## TaNbN2 (Pmm2, #25)
MACE-MPA-0 (machine-learned potential) results
V/N: 11 Å^3/atom

## sinoite (disilicon dinitride oxide)
SevenNet-0 (machine-learned potential) results
V/N: 12 Å^3/atom
experiment: volume 11.76 Å³/atom (diffraction)

## Ba2TiZrO6 (P4/mmm, #123), +2% uniaxial strain along [100]
PET-OMAD-S (machine-learned potential) results
V/N: 14 Å^3/atom

## Al2BN3 (P3m1, #156)
PET-OMAD-S (machine-learned potential) results
V/N: 9 Å^3/atom